Calculated properties

Compound & Space group & System & Method & Remark & Result & experiment \\
\hline
SrCa & Pmmn & 2 + 2 superlattice & GGA-PBEsol & - & ρ 2.311 g/cc; average nearest-neighbor distance 3.924 Å; a 4.102 Å; b lattice parameter 5.472 Å; c 8.177 Å; Ca–neighbour distance averaged over the 12 closest atoms 3.996 Å & - \\
Cs2IBr & Pmma & 2 + 2 superlattice & GGA-PBEsol & - & average volume per atom 42.3 Å^3/atom & - \\
CoNiTe4 & P-3m1 & 2 + 2 superlattice & GGA-PBE & doubtful: it includes the strain energy of another functional's geometry & formation energy from the elements -0.20 eV per atom & - \\
Fe$_{2}$Co$_{4}$MnNi & P4/mmm, no. 123 & (1,1) superlattice & GGA-PBEsol & doubtful & formation energy from the elements -0.01 eV per atom & - \\
zinc blende AlSb & - & - & GGA-PBEsol & - & average volume per atom 29.3 Å^3/atom & volume = 28.86 Å³/atom (diffraction) \\
Mg$_{3}$S$_{2}$Se & R3, no. 146 & - & GGA-PBEsol & - & formation energy from the elements -1.35 eV per atom & - \\
Cu3TeSe & P4mm & 1 + 1 superlattice & GGA-PBEsol & - & ρ 7.652 g/cc; average nearest-neighbor distance 2.484 Å; a 3.921 Å; c 5.607 Å; Te–neighbour distance averaged over the 5 closest atoms 2.715 Å; Se–neighbour distance averaged over the 5 closest atoms 2.429 Å & - \\
Ag$_{2}$CuIn & Pmm2, no. 25 & - & WC & doubtful: it includes the strain energy of another functional's geometry & formation energy from the elements 0.05 eV per atom & - \\
KTlTeCl$_{6}$ & F$\bar{4}$3m, no. 216 & (1,1) superlattice & DFT-LDA & - & ρ 4.213 g/cc; average nearest-neighbor distance 2.713 Å; a 9.727 Å; Tl–neighbour distance averaged over the 12 closest atoms 3.440 Å; K–neighbour distance averaged over the 12 closest atoms 3.440 Å & - \\
Cu2ScAlO4 & P-3m1 & 1 + 1 superlattice & PW91 & doubtful & reciprocal of the direction-averaged inverse hole effective mass 1.349 m_0 & - \\
Mo$_{6}$SiGe & F4$_{1}$32, no. 210 & (2,2) superlattice & GGA-PBEsol & - & theoretical E$_{gap}$ 0.00 eV & - \\
ideal beta-cristobalite GeO$_{2}$ & - & - & rigid-ion Morse (force field) & - & average volume per atom 20.8 Å^3/atom & GeO2 (P42/mnm): volume = 9.26 Å³/atom (diffraction) \\
GeC & P-6m2 & - & LAK & doubtful & reciprocal of the direction-averaged inverse hole effective mass 0.579 m_0 & - \\
GeSe & - & 2D sheet, bilayer, 0° twist, Ge atop Se & rev-vdW-DF2 & doubtful & electron affinity 4.59 eV & - \\
IrCu3 & R-3m & - & r2SCAN+rVV10 & - & near-Fermi-level density of states (DOS, window half-width ≈ 0.4 eV) 0.573 states/eV per atom & - \\
PbSe & - & 2D sheet & rev-vdW-DF2 & - & a 4.020 Å; average nearest-neighbor distance 2.807 Å; vertical distance between the top and bottom atoms 1.578 Å & - \\
ScInGa2O6 & P-3m1 & 1 + 1 superlattice & GGA-PBE & - & average volume per atom 11.8 Å^3/atom & - \\
Ga$_{2}$SeS & - & 2D sheet, bilayer, 0° twist, Se atop Ga & SevenNet-l3i5+D3(BJ) (machine-learned potential) & - & interlayer binding energy E$_{b}$ of the two sheets 0.296 J/m² & - \\
Zn4TeSeS2 & Pm & 2 + 2 superlattice & SevenNet-l3i5 (machine-learned potential) & - & incompressibility 57 GPa & - \\
WSeTe & - & sheet, two layers, parallel, Te over a hollow & HSE06@PBE & doubtful & electron affinity 4.03 eV & - \\
In$_{2}$BiSbS$_{4}$ & C2/m, no. 12 & - & PET-OMat-S (machine-learned potential) & - & formation energy from the elements -0.31 eV per atom & - \\
Mn$_{3}$Fe$_{3}$SnGe & P$\bar{6}$m2, no. 187 & (1,1) superlattice & GGA-PBEsol & - & near-Fermi-level density of states (DOS, window half-width ≈ 0.4 eV) 0.948 states/eV per atom; spin polarisation near the Fermi level 10.88 %; maximum local spin moment 1.766 μB & - \\
rutile SnO$_{2}$ & P4$_{2}$/mnm, no. 136 & - & GGA-PBEsol & - & a 4.762 Å; c 3.206 Å; ρ 6.885 g/cc; average nearest-neighbor distance 2.062 Å; Sn–neighbour distance averaged over the 6 closest atoms 2.065 Å & a = 4.73, c = 3.18 Å (cassiterite), density = 7 g/cm³ (cassiterite, synthetic) \\
ferroelectric LiNbO$_{3}$ & R3c, no. 161 & - & vdW-DF-C09 & - & average volume per atom 10.6 Å^3/atom & volume = 10.62 Å³/atom (293 K, diffraction) \\